Crystal & Space group & Case & Functional & Calculated smallest direct gap [eV] & observed \\
\hline
BAs (boron monoarsenide) & - & ultrathin sheet & HSE06 & 1.158 & - \\
GaAl2N3 & P-3m1 & - & HSE06@PBE & 5.439 & GaAl2N3 (alloy, P63mc): band gap = 4.87 eV (film, optical transmittance and reflectance) \\
Al₂GaInN₄ & #82 & pressurized to 2.5 GPa & GW (G0W0@PBE) & 3.383 & - \\
BiSbSeTe$_{2}$ & - & ultrathin sheet & HSE06@PBE & 1.720 & - \\